First-principles data

La2YMgO5Cl (space group Pcca) by HSE06 → theoretical band gap 4.35 eV
BaNb2O6 (space group Fd-3m, no. 227) by HSE06 → theoretical band gap 4.55 eV [lab value: BaNb2O6 (C2221): band gap = 3.84 eV (powder, diffuse reflectance)]